Simulation summary

Cs₂SrV₄O₁₂ (cesium strontium vanadium oxide) (#123) was studied in GLLB-SC, where its calculated band gap equals 4.3 eV. Within PBE, TaSiC₂ (#156) (ordered, space group P3m1, 25% unlike pairs) (remark: doubtful: it includes the strain energy of another functional's geometry) is found to have an enthalpy of formation of 0.0 eV/atom. ordered Sn₀.₁₂₅Si₀.₃₇₅Ge₀.₅ (#215) was studied in HSE06@PBE, where its calculated band gap equals 0.7 eV. Within PET-OMat-S (machine-learned potential), ScTe (P63/mmc) is found to have an enthalpy of formation of -1.2 eV/atom. Within r²SCAN, Sr₂MnBiO₆ (strontium manganese bismuth oxide) (#225) is found to have an average DOS within approximately ±0.2 eV of the Fermi level of 0.121 states/eV per atom, a spin polarization ratio near the Fermi energy of -11.16 % and a largest single-site spin moment (m_max) of 3.003 μ_B. Within PBEsol, MoCSi (#107) (+2% (001) biaxial strain) is found to have an average DOS within approximately ±0.2 eV of the Fermi level of 0.418 states/eV per atom, an average band velocity magnitude at E_F of 4.325 10⁵ m/s and a mean in-plane stress (negative in compression) of 7.341 GPa. AuPb₂Ga₂ intermetallic (#41) (at the lattice parameters of AuPb₂Sn₂) was studied in RPBE, where its calculated band gap equals 0.0 eV. Sr₃ZrTi₂O₉ (strontium zirconium titanium oxide) (#65) (-0.75% (001) biaxial strain) was studied in LDA, where its volume per atom equals 12 Å^3/atom. Within PBE0, ordered In₀.₅Al₀.₅Sb₀.₅As₀.₅ (#156) is found to have a calculated E_g (direct) of 0.842 eV. Within PBEsol, SnSiO4 (Pc) is found to have a calculated band gap of 3.1 eV. Within SevenNet-0 (machine-learned potential), rhodochrosite (MnCO₃) (#167) (under +1.5% shear between [0001] and [112̄0]) (remark: not the ground state) is found to have an energy relative to the unstrained structure of 0.227 meV atom⁻¹ and a stress in shear of 0.450 GPa. Within LDA (VWN), tungstenite (WS₂) (#194) (+1.5% (0001) biaxial strain) is found to have a hole conductivity effective mass (directional harmonic mean) of 0.632 m_e. In experiments on WS2 (single layer, P63/mmc), the hole mass is 0.4 m_e (monolayer, film, 110 K, ARPES). Within PBEsol, CoNi₂Pd intermetallic (#156) (at the lattice parameters of CoNi₂Cu) is found to have a ħω_p,c of 5.691 eV, a directionally averaged resistivity–mean free path product of 5.247 10⁻¹⁶ Ω m², a (ρλ)_ab of 4.638 10⁻¹⁶ Ω m² and a bulk resistivity × MFP, c direction of 7.116 10⁻¹⁶ Ω m². lonsdaleite-type Sn was studied in PBEsol, where its average DOS within approximately ±0.2 eV of the Fermi level equals 0.054 states/eV per atom, its Voigt–Reuss–Hill shear modulus equals 22.89 GPa, its Young's modulus E in the Hill approximation equals 58.19 GPa, its elastic stiffness c11 equals 75.96 GPa, its elastic stiffness c12 equals 29.35 GPa and its elastic stiffness c13 equals 20.63 GPa. Experimentally, Sn (tetragonal, I41/amd) has a shear modulus of 18.4 GPa. Experimentally, Sn (β, I41/amd) has a Young's modulus of 54 GPa. PbSrHfTiO6 (F-43m) was studied in PBE, where its volume per atom equals 13 Å^3/atom. Within r²SCAN, ZnTiPt2 (Fm-3m) is found to have an average DOS within approximately ±0.2 eV of the Fermi level of 0.612 states/eV per atom and an average band velocity magnitude at E_F of 5.020 10⁵ m/s. Within r²SCAN, TaNb₂AsO₁₀ (#6) is found to have a shortest As nearest-neighbour distance of 1.659 Å and a d_max from As to its first coordination shell of 1.948 Å. FePt₂Cu intermetallic (#47) (uniaxial [010] strain of -1%) was studied in CHGNet 0.3.0 (machine-learned potential), where its energy relative to the unstrained structure equals 0.134 meV atom⁻¹ and its σ_uniaxial (tensile > 0) equals -0.344 GPa. ZrSiC₂ (#160) was studied in PBEsol, where its hole conductivity effective mass (directional harmonic mean) equals 0.771 m_e. Within PBEsol, CoNiGeSi (#11) is found to have a theoretical density of 7.354 g/cm³, a nearest-neighbor distance averaged over all atoms of 2.280 Å, a lattice constant a of 5.100 Å, a unit cell dimension b of 3.322 Å, a unit cell dimension c of 5.819 Å and a ∠(a, c) of the conventional cell of 90.44 deg. ordered AlP₀.₅As₀.₂₅Sb₀.₂₅ (#8) (at the lattice parameters of Ga₄P₂AsSb) was studied in LDA, where its calculated E_g (direct) equals 0.814 eV. SrIn2SbP (P63mc) was studied in rev-vdW-DF2, where its volume per atom equals 31 Å^3/atom. MnFe₂Ni₉ intermetallic (#164) (uniaxial [11̄00] strain of +0.75%) was studied in MEAM (force field), where its volume per atom equals 11 Å^3/atom. Within PBEsol, Cd4S2SeTe (Cm) (+1.5% uniaxial strain along [010]) is found to have an energy relative to the unstrained structure of 0.788 meV atom⁻¹ and a σ_uniaxial (tensile > 0) of 0.661 GPa.